HSE06 run on Cs2Pb2O3 (space group R-3m) finished: formation energy = -1.18 eV per atom
r²SCAN run on LaAuO2 (space group P63/mmc) finished: static dielectric constant = 12.8
r²SCAN+rVV10 run on Bi3CsSe5 (space group Pnma) finished: volume = 32.0 Å³ per atom [measured: volume 32.86 Å³/atom (293 K, diffraction)]
HSE06 run on K2SnB2O6 (space group R-3m) finished: computed band gap = 4.31 eV
r²SCAN run on Ti2CN (space group P63/mmc) finished: formation energy = -1.38 eV per atom
at 0 K, the Pockels tensor run on AlKTe2 (space group C2/c) finished: largest clamped Pockels coefficient r = 0.00 pm/V, largest clamped n³r over the permittivity along the field = 0.00 pm/V, clamped n³r in the best direction = 0.0 pm/V
r²SCAN+rVV10 run on Li2Si5O11 (space group Aem2) finished: formation energy = -2.94 eV per atom
r²SCAN run on Ni2RbP2 (space group I4/mmm) finished: resistivity at 300 K = 28.6 μΩ cm
r²SCAN run on Hf2Se (dihafnium selenide) (space group R3m) finished: density = 11.60 g/cm³, cohesive energy = 5.95 eV/atom, states at Fermi level = 0.554 per eV per atom
PBE run on Sn3Sr2Li (space group Pmmn) finished: formation energy = -0.57 eV per atom
r²SCAN run on IrOs5Zr2La (space group I4mm) finished: density = 15.17 g/cm³, energy above competing phases = 642 meV/atom, cohesive energy = 6.82 eV/atom, states at Fermi level = 0.75 per eV per atom
r²SCAN, from the optical spectrum run on Zn3Pt4Ge5 (space group P-43m) finished: plasma energy of the free electrons = 5.52 eV
r²SCAN run on Si3N4 (silicon nitride) (space group Pnma) finished: formation energy = -1.24 eV per atom [measured: Si3N4 (phase not stated): formation enthalpy -787.8 kJ/mol (298.15 K)]
r²SCAN+rVV10 run on CsRbLi2Cl4 (space group P4mm) finished: density = 2.93 g/cm³, energy above competing phases = 7 meV/atom, cohesive energy = 3.48 eV/atom
r²SCAN, of the electrons alone, at long wavelengths run on GaCsO2 (space group Cmmm) finished: refractive index = 1.682, birefringence = 0.037
r²SCAN run on chalcopyrite magnesium silicon arsenide finished: mean electron effective mass = 0.36 electron masses
r²SCAN run on Y4Ge2Sb (space group I-42d) finished: formation energy = -1.06 eV per atom
r²SCAN, of the electrons alone, at long wavelengths run on Mo4O11Br2 (space group C2) finished: birefringence = 0.415, refractive index = 2.305
r²SCAN run on Pa3As4 (space group I-43d) finished: net magnetic moment = 0.41 μB per atom
HSE06, on the structure from r²SCAN, of the electrons alone, at long wavelengths run on BiTaOF6 (space group Cmme) finished: birefringence in HSE06 = 0.291, refractive index in HSE06 = 1.680
r²SCAN run on TlBi2 (space group P6/mmm) finished: volume = 32.0 Å³ per atom
r²SCAN+rVV10 run on Ti2CsSb2H (space group P4/mmm) finished: density = 5.25 g/cm³, energy above competing phases = 25 meV/atom, cohesive energy = 3.67 eV/atom, states at Fermi level = 0.27 per eV per atom
r²SCAN run on ThYB2N2 (space group C2/m) finished: formation energy = -1.38 eV per atom
r²SCAN run on ScZn2KS4 (space group P-3m1) finished: net magnetic moment = 0.00 μB per atom
r²SCAN run on Ir2KGe2 (space group I4/mmm), wavelength: 633, thickness: 10 finished: yellowness b* = -1, chroma C* = 1, share of sunlight that a flat surface absorbs = 54 %, transmittance of daylight through a film 10 nm thick = 34 %, width of the hyperbolic range of photon energy = 0.00 eV, contrast of the reflectance between polarisations at 633 nm = 7 points
r²SCAN run on B19′ CuZr martensite finished: density = 7.37 g/cm³, energy above competing phases = 30 meV/atom, cohesive energy = 4.93 eV/atom, states at Fermi level = 0.84 per eV per atom [measured: CuZr (amorphous, metallic glass): density 7.33 g/cm³]
r²SCAN+rVV10 run on MnP-type RhSb finished: share of sunlight that a flat surface absorbs = 50 %, plasmonic quality −ε1/ε2 at 633 nm = 0.00, reflectance at 633 nm = 52 %, transmittance of daylight through a film 10 nm thick = 24 %, contrast of the reflectance between polarisations at 633 nm = 16 points, mean ε2 of the transitions between bands from 800 to 2500 nm = 20.1
the Bethe-Salpeter equation (on r²SCAN's bands) run on HfPtBa2O6 (space group Fm-3m) finished: binding energy of the lowest singlet exciton by the Bethe-Salpeter equation = 0.858 eV, height of the lowest singlet exciton above the lowest triplet = 358.0 meV
r²SCAN, for the best-conducting or the mean polarisation run on InPdCa2 (space group Fm-3m) finished: energy of the lowest plasmon for the best-conducting or the mean polarisation = 10.45 eV
r²SCAN run on Ca5Sn2As6 (space group Pbam), no spin finished: volume = 25.8 Å³ per atom
r²SCAN run on Hf3S4 (space group Pm-3m) finished: volume = 19.0 Å³ per atom
anisotropic Eliashberg theory in PBEsol run on RhScH (space group P4/mmm) finished: superconducting temperature by anisotropic Eliashberg theory = 0.0 K